In experiments on La2CuO4 (Cmce), the volume is 13.63 Å³/atom (diffraction). When T′-La2CuO4 in I4/mmm is calculated with SevenNet-l3i5 (machine-learned potential), the atomic volume is 14.6 Å3/atom.

When Co2Cu3Ni2 in Imm2, no. 44 (-1.5% uniaxial strain along [001]) is calculated with r²SCAN, the calculated bandgap energy is 0.00 eV.